ordered Ga<sub>1.5</sub>Al<sub>1.5</sub>N<sub>2</sub>As in No. 156, neutral N vacancy defect (site 4 of 4), calculated in a cell of 36 atoms; r2SCAN+SOC; density of states within about 0.4 eV of the Fermi level: 0.177 states/eV per atom
rubidium manganese phosphide (RbMnP) in No. 129, neutral Mn vacancy defect, 24-atom cell, chemical potentials of the pure elements; GGA-PBEsol (remark: doubtful: the run may have ended in a false, metastable or unconverged electronic or spin state); formation energy: 1.47 eV
KNa2Ag3P2 in R-3m; HLE16; computed widest gap near the Fermi level: 1.903 eV; computed gap between filled and empty levels: 1.903 eV
beta-Al2TiO5 in Cmcm, Ni substituting for Al, 8.33% Ni; GGA-PBEsol; computed gap between filled and empty levels: 0.741 eV
simple hexagonal graphite (C); rev-vdW-DF2; volume: 9.3 Å³ per atom [lab value: C (Fd-3m): volume = 5.67 Å³/atom (323 K, diffraction)]
SrTlO<sub>2</sub>Br (010) surface in No. 11, film 8.7 angstroms in thickness; HSE06; computed smallest direct gap: 3.510 eV
VIr3 in Pm-3m, Ti substituting for Ir, 1 in 24; r²SCAN; lattice constant a: 3.815 Å; mean distance from the doped site to its 12 nearest neighbours: 2.720 Å; change in volume per atom: 0.424 %
V-Mn-Ru-Zn compound VMnRuZn in No. 216, (110) face, film 8.3 angstroms in thickness; BEEF-vdW (remark: doubtful: it includes the strain energy of another functional's geometry); surface energy: 1.95 J/m²
CrAsTe (100) surface in No. 29, film 6.3 angstroms in thickness; PBEsol+DMFT; largest lasting moment of a d shell in the paramagnet: 3.577 μB; largest instantaneous moment of a d shell: 3.766 μB
ZrCoGe in P4/nmm, (001) surface, 12.8 Å film; TM; density of states within about 0.2 eV of the Fermi level: 0.783 states/eV per atom
Ca4InSb in P4/mmm, (101) surface, 8.6 Å film; GGA-PBEsol; ionization potential: 2.48 eV
Nb-W-Mo compound Nb<sub>3</sub>WMo<sub>6</sub> in No. 11, (010) face, film 4.5 angstroms in thickness; r²SCAN; mean distance to the nearest neighbour: 2.574 Å; distance between the film's outermost nuclei: 2.219 Å; shortest distance between two atoms: 2.517 Å
Mg2GeO4 in I41/amd; MS-B86bl; median energy of the optical transitions: 11.44 eV
Ba2Au6AgZn in C2/m, (010) surface, 13.8 Å film; GGA-PBEsol; surface energy: 0.66 J/m²
Hf10VSnSb4 in C2, Bi substituting for Sb, 1 in 8; optB86b-vdW; density of states within about 0.4 eV of the Fermi level: 0.820 states/eV per atom
CdAl<sub>4</sub>SbAs<sub>3</sub>Se in No. 6; GGA-PBEsol; mean distance from As to its 4 nearest neighbours: 2.489 Å; mean distance from Sb to its 4 nearest neighbours: 2.632 Å